DFT results

Q: What does GGA-PBEsol give for a (11-20)-oriented hexagonal V<sub>2</sub>STe<sub>2</sub> surface [No. 187] (5.6 Å film)?
A: The density of electronic states g(E) within roughly 0.2 eV on either side of the Fermi level is 0.620 states/eV per atom, the spin polarization near the Fermi level is -13.15 % and the largest single-site spin moment (m<sub>max</sub>) is 0.493 Bohr magnetons.

Task: estimate the GGA-PBE result for Ba3SrF4Cl4 [I4mm].
Answer: calculated bandgap energy 5.51 eV

Q: What does PBE+D3(BJ) give for a P atom occupying a Se lattice site (P<sub>Se</sub>) (next to 2 Pt and 1 Sn) in monoclinic PtSnS<sub>2</sub>Se<sub>2</sub> [No. 6] (1 in 8)?
A: The substitution energy is 0.81 eV.

Task: estimate the rev-vdW-DF2 result for a Sn atom occupying an In lattice site (Sn<sub>In</sub>) (site 2 of 3) in orthorhombic In<sub>3</sub>GaSbBi<sub>3</sub> [No. 25] (16.7% Sn).
Answer: unit-cell parameter a 4.884 Å, lattice constant b 4.887 Å, lattice parameter c 9.775 Å, average distance from the impurity site to the 12 nearest atoms 3.511 Å and volumetric strain based on volume per atom 0.707 %

Task: estimate the HSE06@PBE result for a free-standing 2D crystal of Bi2SSeTe [R3m] (1 ML).
Answer: calculated bandgap energy 1.83 eV

Q: What does DFT-LDA give for orthorhombic ordered WSi<sub>1.5</sub>Ge<sub>0.5</sub> [No. 38] (remark: doubtful: it includes the strain energy of another functional's geometry)?
A: The E<sub>form</sub> is -0.31 eV per atom.

Q: What does GGA-PBE give for a (111)-oriented L12 AuCu<sub>3</sub> surface [No. 221] (6.6 Å film)?
A: The nearest-neighbor distance averaged over all atoms is 2.629 Å, the slab thickness between the outermost nuclei is 4.480 Å and the minimum distance between any two atoms is 2.601 Å.

Q: What does HSE06+D3(BJ)-ATM give for ZrSnHf2Si4O16 [Immm]?
A: The calculated largest gap near E<sub>F</sub> is 3.812 eV and the calculated energy gap between occupied and unoccupied states is 3.812 eV.

Task: estimate the rev-vdW-DF2 result for TaNbTiVO8 [Cm].
Answer: magnetic moment per atom 0.20 μ_B/atom

Task: estimate the PET-MAD-S 1.6 (machine-learned potential) result for SnGeBi2Sb2Te8 [Cm] (remark: doubtful: it includes the strain energy of another functional's geometry).
Answer: E<sub>form</sub> -0.18 eV per atom

Task: estimate the PET-OMAD-S (machine-learned potential) result for rhombohedral ordered SnS<sub>1.5</sub>Se<sub>0.5</sub> [No. 166].
Answer: bulk modulus B<sub>0</sub> 39 GPa

Task: estimate the BLYP result for the (111) surface of α′-Ag3In [Pm-3m] (9.8 Å film).
Answer: vacuum work function 4.07 eV

Task: estimate the PET-OMat-S (machine-learned potential) result for a (010)-oriented monoclinic NiFeB<sub>2</sub> surface [No. 11] (6.0 Å film).
Answer: E<sub>surf</sub> 2.81 J/m^2

Task: estimate the PET-OMat-S+D3(BJ) (machine-learned potential) result for a (100)-oriented monoclinic InSc<sub>2</sub>Y<sub>2</sub>N<sub>5</sub> surface [No. 12] (14.1 Å film).
Answer: E<sub>surf</sub> 2.99 J/m^2

Measurements on SiO2 (P42/mnm) find an optical gap of 8.75 eV (single crystal, 290 K, optical absorption threshold).
Task: estimate the RPBE+D3 result for α-quartz SiO<sub>2</sub>.
Answer: calculated smallest valence-to-conduction band gap at the same k-point 6.216 eV

Task: estimate the r2SCAN meta-GGA result for a Cd atom occupying a Pd lattice site (Cd<sub>Pd</sub>) in ThCr2Si2-type Pd<sub>2</sub>LaAs<sub>2</sub> (1 in 10).
Answer: unit-cell parameter a 4.298 Å, lattice parameter c 10.82 Å, average distance from the impurity site to the 4 nearest atoms 2.711 Å and volumetric strain based on volume per atom 2.140 %

Task: estimate the AM05 result for Ge substituting for Sn (4-fold site) in BaSn5 [P6/mmm] (20% Ge).
Answer: density of electronic states g(E) within roughly 0.4 eV on either side of the Fermi level 0.469 states/eV per atom

Task: estimate the r2SCAN meta-GGA result for a Ba atom occupying a Ca lattice site (Ba<sub>Ca</sub>) in tetragonal PtCaSi<sub>3</sub> [No. 107] (1 in 5).
Answer: substitution energy 0.38 eV

Q: What does RPBE give for monoclinic MnLiKO<sub>2</sub> [No. 12]?
A: The largest single-site spin moment (m<sub>max</sub>) is 4.312 Bohr magnetons.

Task: estimate the GGA-PBE result for a (001)-oriented δ′-Ti<sub>2</sub>N surface (11.1 Å film).
Answer: density of electronic states g(E) within roughly 0.2 eV on either side of the Fermi level 0.628 states/eV per atom

Task: estimate the r2SCAN meta-GGA result for a neutral Ti vacancy (V<sub>Ti</sub>) in hexagonal ordered TiSi<sub>0.5</sub>Ge<sub>0.5</sub> [No. 187] (36-atom cell).
Answer: density of electronic states g(E) within roughly 0.4 eV on either side of the Fermi level 0.481 states/eV per atom

In the lab, AlYO3 (perovskite, Pnma) shows a formation enthalpy of -3.7589 eV/atom (298 K).
Task: estimate the SevenNet-0 (machine-learned potential) result for rhombohedral AlYO<sub>3</sub> [No. 167].
Answer: E<sub>form</sub> -3.32 eV per atom

Q: What does PBE+D3(BJ) give for a neutral Ge-on-Si antisite (Ge<sub>Si</sub>) in tetragonal Ge<sub>2</sub>SiN<sub>4</sub> [No. 122] (28-atom cell, from the pure elements) (remark: doubtful: it includes the strain energy of another functional's geometry)?
A: The ΔE<sub>f</sub> is 2.58 eV.

Task: estimate the r2SCAN+rVV10 result for a 2D slab of rucklidgeite (Bi<sub>2</sub>PbTe<sub>4</sub>) [No. 166] (2 layers).
Answer: harmonic mean of the directional hole effective masses 0.395 mₑ

Q: What does GGA-PBE give for tetragonal AlGa<sub>2</sub>As<sub>2</sub>Sb [No. 119] (remark: doubtful: the gap is so narrow that the bands may be inverted)?
A: The harmonic mean of the directional hole effective masses is 0.058 mₑ.

Q: What does GGA-PBEsol give for CaC2-type LuC<sub>2</sub>?
A: The volume is 12.3 Å³/atom.

Task: estimate the GGA-PBE result for tetragonal AgI [No. 119] (under +3% of biaxial strain in the (001) plane).
Answer: unit-cell parameter a 4.827 Å and lattice parameter c 6.314 Å

Q: What does PBE+D3 give for a (11-20)-oriented trigonal Al<sub>3</sub>P<sub>2</sub>As surface [No. 156] (7.8 Å film)?
A: The electron affinity (EA) is 4.18 eV.

In the lab, CrSiTe3 (R-3) shows an ordered moment of 2.86 μB (layered rhombohedral, single crystal, for Cr, 2 K, dc magnetization).
Q: What does rVV10 give for rhombohedral CrSiTe<sub>3</sub> [No. 148]?
A: The largest single-site spin moment (m<sub>max</sub>) is 3.005 Bohr magnetons.

Q: What does PET-OMAD-S+D3(BJ) (machine-learned potential) give for a (11-20)-oriented rhombohedral InGaO<sub>3</sub> surface [No. 161] (7.9 Å film)?
A: The E<sub>surf</sub> is 1.62 J/m^2.

Task: estimate the GGA-PBEsol result for a neutral N vacancy (next to 2 In, 3 Sc and 1 Y) in YSc2InN4 [I-4m2] (under -0.75% of biaxial strain in the (001) plane, 40-atom cell).
Answer: calculated largest gap near E<sub>F</sub> 0.326 eV and calculated energy gap between occupied and unoccupied states 0.000 eV

When SnO2 (P42/mnm) is measured, the ionisation energy is 7.9 eV (valence band maximum relative to vacuum).
Q: What does HSE06@PBE give for a (0001)-oriented trigonal SnO<sub>2</sub> surface [No. 154] (10.6 Å film)?
A: The E<sub>vac</sub> − E<sub>VBM</sub> is 8.86 eV.